{"formula": "C₃Ge₃HfPb₅", "sg": "P3m1, trigonal", "case": "at 4 GPa", "xc": "PET-OMAD-S (machine-learned potential)", "mean atomic volume [Å^3/atom]": 21.0}
{"formula": "CaGaPt", "sg": "Pnma, orthorhombic", "case": "under uniaxial strain of +1% in the [100] direction", "xc": "GGA-PBEsol", "mean atomic volume [Å^3/atom]": 19.5, "experiment": "unstrained CaGaPt (Pnma): volume = 20.14 Å³/atom (diffraction)"}